Computed values

rhombohedral Fe₄GeSi₃ (R3) was studied in rSCAN, where its calculated minimum direct energy gap equals 0.294 eV.
Pb3ZrTi2O9 (Cmm2) (at 5 GPa) was studied in r2SCAN+rVV10, where its volume per atom equals 13 Å3/atom.
Within SevenNet-l3i5 (machine-learned potential), LaLuO3 (P3m1) is found to have a C11 of 191.6 GPa, a C12 of 141.0 GPa, a C13 of 75.97 GPa, a C33 of 140.1 GPa and a C44 of 56.08 GPa.
In the lab, W (Im-3m) shows a volume of 15.85 Å³/atom (298 K, diffraction). face-centered cubic tungsten was studied in PBE, where its volume per atom equals 16 Å3/atom.